How well do first-principles methods describe VF3·2H2O (P21/c)?

Volume
- calculated, r2SCAN+U+rVV10: 9.02 Å³/atom
- expt.: 9.50 Å³/atom (100 K, diffraction)